First-principles data

Compound & Symmetry & Functional & Modulus of rigidity (G) [GPa] & Modulus of elasticity [GPa] & Poisson's coefficient ν & Theoretical density [g/cm3] & Bulk modulus under hydrostatic loading [GPa] & Universal anisotropy & measured \\
\hline
CuAg6 & I4/mmm & DFT-r2SCAN & 30.5 & 83.6 & 0.37 & 10.2 & 109 & 1.5 & - \\
La2Pd3P4 & P-4m2 & DFT-r2SCAN & 57.3 & 148 & 0.29 & 7.01 & 117 & 0.13 & - \\
ZrCuGe & Pnma & DFT-r2SCAN & 78.6 & 200 & 0.27 & 7.81 & 145 & 0.30 & - \\
Ni₃ZnB₂ & C2/m & DFT-r2SCAN & 94.8 & 248 & 0.31 & 7.93 & 215 & 0.61 & Poisson's ratio = 0.29 (ceramic, resonant ultrasound spectroscopy) \\
Ca₂MgRh₄Ga₃ & P4̄m2 & DFT-r2SCAN & 31.2 & 85.1 & 0.36 & 6.57 & 105 & 0.26 & - \\
CuSbTe & Pnma & r2SCAN+rVV10 & 23.3 & 61.1 & 0.31 & 6.20 & 54.8 & 0.78 & - \\
La₄CoInSb & Cmcm & DFT-r2SCAN & 25.7 & 66.2 & 0.29 & 6.38 & 51.8 & 0.36 & - \\
CaPd₃Ga₂ & P6/mmm & DFT-r2SCAN & 57.5 & 148 & 0.29 & 7.76 & 116 & 0.07 & - \\
ScGaO₃ & C2/c & DFT-r2SCAN & 69.9 & 184 & 0.32 & 4.60 & 166 & 0.31 & - \\
Sr₃Al₂P₄ & Pnnm & r2SCAN+rVV10 & 35.3 & 86.9 & 0.23 & 3.25 & 50.5 & 0.92 & - \\
cobalt digermanide (CoGe₂) & I4/mcm & DFT-r2SCAN & 80.0 & 202 & 0.26 & 8.25 & 143 & 0.53 & CoGe2 (face-centered orthorhombic): density = 7.5 g/cm³ \\
HfPdGe & P2₁/m & DFT-r2SCAN & 82.6 & 213 & 0.29 & 11.8 & 169 & 0.11 & - \\
Ta₂Nb₃B₆ & Cmmm & DFT-r2SCAN & 220 & 527 & 0.20 & 9.92 & 290 & 0.11 & - \\
RhSi₃P₂ & P1 & DFT-r2SCAN & 87.0 & 213 & 0.22 & 4.15 & 126 & 0.79 & - \\
Sc₂Zn₃Sn₃ & Pmmm & DFT-r2SCAN & 29.8 & 79.0 & 0.32 & 6.77 & 74.6 & 0.35 & - \\
SrCaCuGe₃ & Fmmm & DFT-r2SCAN & 45.6 & 109 & 0.20 & 4.99 & 58.3 & 0.58 & - \\